The (110) surface of NiCuZnAl in F-43m (4.1 Å film) was studied in PBEsol, where its work function equals 4.50 eV.

Ti3MoIr (001) in Cmcm, no. 63 (slab thickness = 8.8 Å) was studied in MS0, where its work function equals 4.51 eV.

Within LDA, ordered Sn0.5Ge3.5C (100) in I-4m2, no. 119 (slab thickness = 5.6 Å) (remark: doubtful: the cells may differ in a second way, such as a distortion that only some of them made, so their differences needn't come from the stated change) is found to have a work function of 4.73 eV.

A (010) film of HfZr3Nb (about 14 Å thick, orientation given in the ordered crystal's axes, with scandium in place of the outermost zirconium) was studied in MS-B86bl, where its work function equals 3.52 eV.

Within HSE06, Y4AlSe2 (110) in Cmcm, no. 63 (slab thickness = 7.6 Å) is found to have a work function of 3.15 eV.

Within PBEsol, Zr3FeCu (100) in C2/m, no. 12 (slab thickness = 7.8 Å) is found to have a work function of 3.01 eV.

Within r2SCAN+rVV10, MgInAl (100) in P4/nmm, no. 129 (slab thickness = 9.3 Å) is found to have a work function of 4.00 eV.

Ti6In2O (111) in Fm-3m, no. 225 (slab thickness = 19.1 Å) was studied in r2SCAN+rVV10, where its work function equals 4.48 eV.

Within EV93, a (10-10) film of Sc3As2S (~10 Å slab cut parallel to the {211} planes of the cubic parent structure) is found to have a work function of 3.51 eV.

The (100) surface of NiAl2 in Immm (4.7 Å film) was studied in vdW-DF-cx, where its work function equals 4.28 eV.

Within r2SCAN, a (010) film of TiNiCu2 (roughly 8 angstroms thick, using the ordered phase's crystallographic axes) is found to have a work function of 4.11 eV.

Within PBEsol, a (0001) film of TiZn3 (about 8 Å thick, with Pt for the outermost Zn) is found to have a work function of 4.83 eV.

Within LDA, a (110) film of Ti3Co2Cu (~8 Å thick) (remark: doubtful) is found to have a work function of 3.70 eV.

Within rev-vdW-DF2, the (110) surface of Ba3Ga2 in C2/c (6.1 Å film) is found to have a work function of 2.16 eV.

A neutral sulfur-site vacancy (site 1 of 8) in a sheet of PtSnNb2S8 (36 atoms/cell) was studied in r2SCAN (remark: doubtful), where its work function equals 5.28 eV.

Within rVV10, a sheet of VSe2 in R3m, no. 160 (2L) is found to have a work function of 5.43 eV. Experiment gives VSe2 (P-3m1) a work function of 5 eV (film, 1 layer, 300 K, synchrotron photoemission).

Within HSE06, ordered W0.625Mo0.375 (10-10) in R32, no. 155 (slab thickness = 8.2 Å) is found to have a work function of 4.46 eV.

MnPdAl2 (110) in P4/mmm, no. 123 (slab thickness = 6.0 Å) was studied in r2SCAN, where its work function equals 4.75 eV.

A sheet of GaSF in P3m1 (4 layers) was studied in TASK (remark: doubtful), where its work function equals 2.27 eV.

A (100) film of MgLaY (about 8 Å thick, with Cd for the outermost Mg) was studied in PBEsol, where its work function equals 3.17 eV.

Within BLYP, Ti2MoAu (110) in P4/mmm, no. 123 (slab thickness = 11.3 Å) is found to have a work function of 3.97 eV.

TaPt2Si3 (110) in Pmc2_1, no. 26 (slab thickness = 10.0 Å) was studied in r2SCAN+SOC, where its work function equals 4.91 eV.

LaZnAs2 (100) in P4/nmm, no. 129 (slab thickness = 4.1 Å) was studied in HSE06, where its work function equals 4.35 eV.

Pt3GeBi5 (10-10) in P31m, no. 157 (slab thickness = 17.1 Å) was studied in PBEsol, where its work function equals 4.22 eV.

The (101) surface of TiMo2Ga2 in P4/mbm (9.1 Å film) was studied in r2SCAN-L (remark: doubtful: the cells may differ in a second way, such as a distortion that only some of them made, so their differences needn't come from the stated change), where its work function equals 3.90 eV.

Within r2SCAN, Sc3Co2Si4 (010) in C2/m, no. 12 (slab thickness = 3.9 Å) is found to have a work function of 3.29 eV.

Within OFR2, the (010) surface of Ca2Ni in Pnma (9.9 Å film) is found to have a work function of 2.95 eV.

Within PBEsol, Ag8Zn2Ga (110) in C2/m, no. 12 (slab thickness = 7.8 Å) is found to have a work function of 4.30 eV.

Within AM05, the (100) surface of La2PdO2 in I4/mmm (5.9 Å film) is found to have a work function of 1.64 eV.

TaNi6Cu5 (001) in P2/m, no. 10 (slab thickness = 18.4 Å) was studied in HSEsol, where its work function equals 4.72 eV.

Within HSE06, Rh2In2Sn (100) in P4/mbm, no. 127 (slab thickness = 3.5 Å) (remark: doubtful) is found to have a work function of 4.12 eV.

CaCo4As2 (100) in P4_2/mnm, no. 136 (slab thickness = 14.4 Å) was studied in PBEsol, where its work function equals 4.51 eV.